Compound; Space group; System; experiment; Theory; Remark; Result
monoclinic Ca3Cu7Ga2; C2/m, monoclinic; Si(Ga) center, sublattice concentration 1/6; -; r²SCAN; -; "cell length a 9.121 Å; lattice constant b 5.274 Å; unit-cell parameter c 8.733 Å; average nearest-neighbor distance at the 6-coordinate dopant site 2.455 Å; ΔV_atom/V_atom -0.348 %"
Ir3Rh; -; thin film exposing the (111) face, roughly 9 angstroms thick; -; PBEsol; -; "cell length a 5.398 Å; mean NN distance 2.665 Å; vertical distance between the top and bottom atoms 6.508 Å"
U2RuC2; I4/mmm; B substituting for C, 1 in 10; -; PBEsol; -; "cell length a 3.403 Å; unit-cell parameter c 12.34 Å; average nearest-neighbor distance at the 6-coordinate dopant site 2.389 Å; ΔV_atom/V_atom 0.509 %"
cubic AgBC4N4; P-43m, cubic; Re(Ag) center, sublattice concentration 1/4; -; r²SCAN; -; "cell length a 5.655 Å; average nearest-neighbor distance at the 4-coordinate dopant site 1.938 Å; ΔV_atom/V_atom -4.551 %"
tetragonal Mg4ZnGa; P4/mmm, tetragonal; -; -; r²SCAN; -; "cell length a 3.228 Å; unit-cell parameter c 11.29 Å; mass per unit volume 3.281 g/cm³; mean NN distance 2.855 Å; shortest interatomic distance 2.841 Å"
tetragonal Mg4Pd5Au; P4/mmm, tetragonal; -; -; r²SCAN; -; "cell length a 3.221 Å; unit-cell parameter c 15.23 Å; mass per unit volume 8.683 g/cm³; mean NN distance 2.717 Å; shortest interatomic distance 2.678 Å"
wolframite-type NiMoO4; -; Ca(Mo) center, 12.5% Ca-doped; -; r²SCAN; not the ground state; "cell length a 4.551 Å; lattice constant b 5.613 Å; unit-cell parameter c 4.916 Å; average nearest-neighbor distance at the 6-coordinate dopant site 2.266 Å; ΔV_atom/V_atom -0.228 %"
rhombohedral In3Te4; R-3m, rhombohedral; -; a = 4.27, c = 40.9 Å (hR7); r²SCAN+D3(BJ); -; "cell length a 4.283 Å; unit-cell parameter c 40.87 Å"
trigonal Nb2Pt3S8Se2; P-3m1, trigonal; Bi(Se) center, sublattice concentration 1/6; -; r²SCAN+D3(BJ); -; "cell length a 3.503 Å; unit-cell parameter c 28.13 Å; average nearest-neighbor distance at the 3-coordinate dopant site 2.736 Å; ΔV_atom/V_atom 0.640 %"
monoclinic HfTe3; P21/m, monoclinic; -; a = 5.88, b = 3.9, c = 10.063 Å (monoclinic ZrSe3-type, 295 K, powder XRD, on the paper's own axes); r²SCAN+rVV10; -; "cell length a 5.903 Å; lattice constant b 3.905 Å; unit-cell parameter c 10.16 Å; β angle of the conventional unit cell 97.88 degrees"
Co4Pd3Ni3; Cm; Fe substituting for Ni (next to 5 Co, 4 Ni and 3 Pd), 1 in 9; -; r²SCAN; -; "cell length a 15.94 Å; lattice constant b 2.602 Å; unit-cell parameter c 6.099 Å; average nearest-neighbor distance at the 12-coordinate dopant site 2.579 Å; ΔV_atom/V_atom 0.370 %"
H4NI phase III; -; -; a = 4.315 Å (tetragonal CsCl type, below -42 C); r²SCAN+D3(BJ); -; "cell length a 6.081 Å; unit-cell parameter c 4.337 Å"
Ga3Al5As7Sb; Cm; -; -; r²SCAN; -; "cell length a 13.45 Å; lattice constant b 4.058 Å; unit-cell parameter c 14.05 Å"
rhombohedral Mg2Co3CuO8; R3m, rhombohedral; Rh(Co) center, sublattice concentration 1/6; -; r²SCAN; -; "cell length a 5.754 Å; unit-cell parameter c 14.31 Å; average nearest-neighbor distance at the 6-coordinate dopant site 2.001 Å; ΔV_atom/V_atom 2.253 %"
monoclinic Al5N3As2; C2, monoclinic; -; -; HSE06; -; "cell length a 10.68 Å; lattice constant b 4.862 Å; unit-cell parameter c 7.626 Å; mass per unit volume 3.812 g/cm³; mean NN distance 2.017 Å; β angle of the conventional unit cell 134.0 degrees"
chalcopyrite AgAlS2; -; Li(Al) center, sublattice concentration 1/10; -; r²SCAN; -; "cell length a 5.706 Å; unit-cell parameter c 10.44 Å; average nearest-neighbor distance at the 4-coordinate dopant site 2.369 Å; ΔV_atom/V_atom 0.080 %"